Simulation summary

compound	symmetry	method	incompressibility [GPa]	observed
NbScC<sub>2</sub>	R-3m	PET-OMat-S (machine-learned potential)	221	-
ordered Ge<sub>0.7</sub>Si<sub>0.3</sub>	R3m	MACE-MPA-0 (machine-learned potential)	77	-
ZnCd3SSeTe2	Pmm2	PBE	44	-
PtHfSi<sub>2</sub>	Pmn2<sub>1</sub>	MACE-MPA-0 (machine-learned potential)	156	-
SiC<sub>3</sub>	P-4m2	GFN1-xTB (tight binding)	314	-
NiIrCoRuSi<sub>8</sub>	P2/m	PET-OMat-S (machine-learned potential)	161	-
ordered AlP<sub>0.8</sub>As<sub>0.2</sub>	Imm2	PET-OMAD-S (machine-learned potential)	79	-
ordered Cd<sub>0.75</sub>Zn<sub>0.25</sub>S<sub>0.5</sub>Te<sub>0.5</sub>	Cmm2	r2SCAN	51	-
Ba2SeS	P4/mmm	PBEsol+D3	44	-
Al<sub>2</sub>InScO<sub>6</sub>	R3	r2SCAN	193	-
Sr3AsBr3	Pm-3m	LDA	37	-
Ga<sub>3</sub>In<sub>2</sub>As<sub>2</sub>N<sub>3</sub>	C2	PBEsol	109	-
TlSe-type InTlTe<sub>2</sub>	-	r2SCAN	23	bulk modulus = 19.4 GPa (tetragonal TlSe-type (B37), powder, high-pressure synchrotron XRD)
AgIn<sub>5</sub>Li<sub>2</sub>	I4/mmm	PET-OMat-S (machine-learned potential)	39	-
Al<sub>3</sub>As<sub>2</sub>Sb	Imm2	PBEsol	65	-
TaK<sub>3</sub>Sb<sub>2</sub>O<sub>9</sub>	Cmmm	MACE-MPA-0 (machine-learned potential)	149	-
PtOS	P3m1	r2SCAN+rVV10	84	-
VMnO<sub>4</sub>	P2<sub>1</sub>/c	MACE-MPA-0 (machine-learned potential)	140	-
B3 AlSb	-	LDA	56	bulk modulus = 57 GPa (zincblende, EDXD)
Ti2CuAl3	Cm	EAM (force field)	76	-
TiHf<sub>2</sub>C<sub>3</sub>	I4/mmm	PBEsol	249	-
bct Si	I4/mmm	MACE-MPA-0 (machine-learned potential)	79	Si (Fd-3m): bulk modulus = 97.8 GPa (single crystal, 293 K, from single-crystal elastic constants)
BiLi<sub>2</sub>AsO<sub>6</sub>	R3	MACE-MPA-0 (machine-learned potential)	65	-
SrPdPtAs2	P4/nmm	PBEsol	111	-